Zn3P2S8 (P-4n2) by OFR2 -> a-axis lattice constant 7.741 Å, lattice constant c 9.086 Å [lab value: a = 7.823, c = 9.053 Å (diffraction)]
YAB (yttrium aluminium borate) by r²SCAN+rVV10 -> isotropic modulus of rigidity 91.7 GPa, Young's modulus (isotropic average) 240 GPa, Poisson's ratio of a randomly oriented polycrystal 0.308, elastic stiffness coefficient c11 422 GPa, elastic stiffness coefficient c12 216 GPa, elastic stiffness coefficient c13 102 GPa [lab value: C11 404.7 GPa (295 K, ultrasonic pulse-echo), C12 211.4 GPa (295 K, ultrasonic pulse-echo), C13 97.5 GPa (295 K, ultrasonic pulse-echo)]
sodium barium copper sulfide (NaBa2Cu3S5) (C2/m) by revTPSS -> atomic volume 21.0 Å^3/atom [lab value: volume 21.12 Å³/atom (150 K, diffraction)]
Sr(NO3)2 (strontium dinitrate) (Pa-3) by BLYP -> clamped-ion dielectric permittivity ε(∞) 2.44 [lab value: electronic permittivity 2.46]
tetragonal WSi2 (I4/mmm) by r²SCAN+D3 -> isotropic modulus of rigidity 216 GPa, Young's modulus (isotropic average) 500 GPa, Poisson's ratio of a randomly oriented polycrystal 0.157, elastic stiffness coefficient c11 465 GPa, elastic stiffness coefficient c12 125 GPa, elastic stiffness coefficient c13 102 GPa [lab value: shear modulus 204 GPa, Young's modulus 438 GPa (tetragonal), Poisson's ratio 0.15 (single crystal, ultrasonic pulse echo at room temperature), C11 442.8 GPa, C12 121.7 GPa, C13 81 GPa]
γ-copper monobromide by r²SCANh -> a-axis lattice constant 5.670 Å [lab value: a = 5.691 Å (sphalerite, 298 K)]
tetragonal lead(II) titanate by B3LYP (remark: it relaxed far from the starting structure) -> calculated min. direct gap 4.40 eV
lanthanum lutetium selenide (La3LuSe6) (Pnnm), on the r2SCAN+rVV10 structure by HSE06 with spin-orbit coupling -> calculated min. direct gap 0.92 eV [lab value: band gap 1.26 eV (powder, diffuse reflectance)]
IrS2 (Pnma), on the r2SCAN structure by HLE17 -> calculated min. direct gap 0.75 eV [lab value: optical gap 0.9 eV (orthorhombic, polycrystal, p-type)]
cubic caesium tin chloride by revPBE+D3 -> a-axis lattice constant 5.597 Å [lab value: a = 5.589 Å (powder XRD)]
Cs2CdSn3Se8 (P212121), on the r2SCAN+rVV10 structure by HSE06 -> calculated band gap 2.02 eV [lab value: band gap 2.16 eV (orthorhombic)]
Laves phase CsBi2 (Fd-3m) by MS2 -> atomic volume 37.3 Å^3/atom